## Ge1 Si2 (C2/m)
HSE06@PBE results
calculated electronic band gap: 1.04 eV

## hexagonal GaS, ultrathin sheet, thickness 1 layer
rev-vdW-DF2 results
cleaving energy: 0.26 J m-2

## K2 O6 S2 Zn1 (R-3m)
mBJ results
hole effective mass (harmonic mean over directions): 8.359 m_e

## full-Heusler VCo2Sn
r2SCAN+rVV10 results
density of states within about 0.4 eV of the Fermi energy: 0.634 states/eV per atom
spin polarization around the Fermi energy: 98.45 %
maximum local spin moment: 1.165 μ_B

## Al1 As3 Ga1 In1(11-20) surface (P3m1), film thickness 4.1 Å
HSE06@PBE results
electron affinity (EA): 3.36 eV

## Ge2 La1 Ni2(100) surface (I4/mmm), film thickness 8.3 Å
LDA results
remark: doubtful: it includes the strain energy of another functional's geometry
surface formation energy: 1.50 J m-2

## HfGe2, (001) film, about 9 Å thick
LDA results
a: 3.745 Å
length of lattice vector b: 14.65 Å
mean nearest-neighbour (NN) spacing: 2.611 Å
vertical height h between the lowest and highest atoms: 7.684 Å

## As1 Ca2 Mg4 N3 (Cm), neutral Va_As defect, 50-atom supercell
optB88-vdW results
calculated largest energy gap near the Fermi level: 0.822 eV
calculated HOMO-LUMO gap: 0.000 eV

## Cl3 Fe1 Rb1 (P63/mmc)
r2SCAN+rVV10 results
maximum local spin moment: 3.538 μ_B
experiment: ordered moment = 2 μB (for Fe, 1.6 K, neutron powder diffraction)

## TiSi (Cmmm), Ge substituting for Si, 6.25% Ge
LDA results
density of states within about 0.4 eV of the Fermi energy: 0.594 states/eV per atom

## Ba1 Ga4 Sr1 Te8 (C2)
HSE06@PBE results
calculated largest energy gap near the Fermi level: 0.702 eV
calculated HOMO-LUMO gap: 0.702 eV

## Ge5 Hf1 N8 (I-4), Al_Ge defect (site 2 of 2), 1 in every 10 substituted
PBEsol results
remark: doubtful
M_tot per cell: 1 μ_B

## bcc Fe, neutral N_i defect, vs. pure elements, 32 atoms/cell
PBEsol results
defect formation energy: 0.15 eV

## S2 Se2 Ta1 W1 (P3m1), neutral Va_Ta defect, vs. pure elements, 24 atoms/cell
PBE results
remark: doubtful: it includes the strain energy of another functional's geometry
defect formation energy: 4.12 eV

## Pd2Pt4Ge3 (Amm2), (010) surface, 11.6 Å film
LDA results
vacuum work function: 5.37 eV

## Al2 B1 N3, ultrathin sheet
PBE+D4 results
formation energy from the elements: -0.90 eV per atom

## ordered In2Te2.5S0.5 (Cm)
PBEsol results
calculated density: 5.530 g/cc
mean nearest-neighbour (NN) spacing: 2.674 Å
a: 7.490 Å
length of lattice vector b: 12.83 Å
c lattice constant: 7.464 Å
β angle of the conventional unit cell: 108.9 °

## Ba2 La1 O6 Sb1 (R-3), Zn_La defect, 1 in every 4 substituted
PBEsol results
substitution energy E_sub: 7.32 eV

## CuPt-ordered Ga0.5Al0.5As(11-20) surface, film thickness 6.1 Å
LDA results
remark: doubtful: it includes the strain energy of another functional's geometry
surface formation energy: 0.89 J m-2

## epsilon-GaTe (P-6m2), Br_Te defect (site 1 of 2), 1 in every 16 substituted
r2SCAN+D3(BJ) results
a: 4.073 Å
c lattice constant: 16.85 Å
average bond length at the dopant site (3 nearest neighbors): 2.716 Å
change in average atomic volume: 0.079 %

## Ag1 Al2 Ni1 Ru1 (I4mm), neutral Al_Ru defect, vs. pure elements, 25 atoms/cell
r2SCAN results
remark: doubtful: it includes the strain energy of another functional's geometry
defect formation energy: -0.32 eV

## Hf1 Se2 (P-3m1), -0.75% biaxial strain in the (0001) plane
PBE+D3(BJ) results
a: 3.687 Å
c lattice constant: 6.095 Å
experiment: unstrained Hf1 Se2 (octahedral coordination, P-3m1): a = 3.748, c = 6.159 Å

## Cd1 Ge1 N2 (R3m), Al_Cd defect, 1 in every 7 substituted
PBE results
density of states within about 0.4 eV of the Fermi energy: 0.070 states/eV per atom

## trigonal Te (P3121)
PBE results
a: 4.516 Å
c lattice constant: 5.954 Å
calculated density: 6.044 g/cc
mean nearest-neighbour (NN) spacing: 2.891 Å
minimum atomic pair distance r_min: 2.891 Å
experiment: a = 4.456, c = 5.928 Å (293 K, selected value from a critical compilation), density = 6.25 g/cm³ (hexagonal-rhombohedral)